Formula & Symmetry & System & Method & Remark & Result & experiment \\
\hline
PbSn₄Se₅ & #139 & substitutional chlorine on the selenium site (next to 4 Pb and 2 Sn), doped with 20% chlorine & r²SCAN & - & lattice parameter along the a axis 4.295 Å; cell parameter along the c axis 30.54 Å; mean dopant–neighbour distance over the 6 closest atoms 3.110 Å; per-atom volume change ΔV/V_0 1.726 % & - \\
NbWSe4 & P-6m2 & Mo substituting for W, 1 in 4 & PBE+D3(BJ) & - & lattice parameter along the a axis 3.349 Å; cell parameter along the c axis 12.64 Å; mean dopant–neighbour distance over the 6 closest atoms 2.546 Å; per-atom volume change ΔV/V_0 -0.050 % & - \\
InGaAl₂N₄ & #25 & neutral gallium vacancy, supercell size: 32 atoms & PBE & - & net spin magnetic moment per cell 3 μ_B; highest spin magnetic moment among all atomic sites 0.440 μ_B & - \\
Ga₄C₃ (11-20) surface & #166 & 8.4 Å slab & PET-OMAD-S (machine-learned potential) & - & surface energy γ 1.50 J/m2 & - \\
CdI2-type tin diselenide & - & - & HSEsol & - & theoretical band gap 0.93 eV & band gap 1.21 eV (1T layered hexagonal (trigonal), 77.6 K, scanning tunneling spectroscopy) \\
hafnium oxide (100) surface & #137 & 8.8 Å slab & PBE0@PBE & - & electron affinity 0.95 eV & HfO2 (phase not stated): electron affinity 2.5 eV \\
ordered GeS₀.₅Se₀.₅ & - & substitutional aluminum on the germanium site (next to 2 S and 1 Se) in a sheet, doped with 25% aluminum & HSE03 & doubtful: the moment doesn't fit the electron count, so bands are partly filled on this k-mesh & theoretical HOMO-LUMO gap 0.000 eV; net spin magnetic moment per cell 0.778 μ_B; highest spin magnetic moment among all atomic sites 0.185 μ_B & - \\
2H-copper indium oxide & #194 & substitutional cadmium on the copper site, 1/8 substitution & LDA & - & theoretical HOMO-LUMO gap 0.000 eV & - \\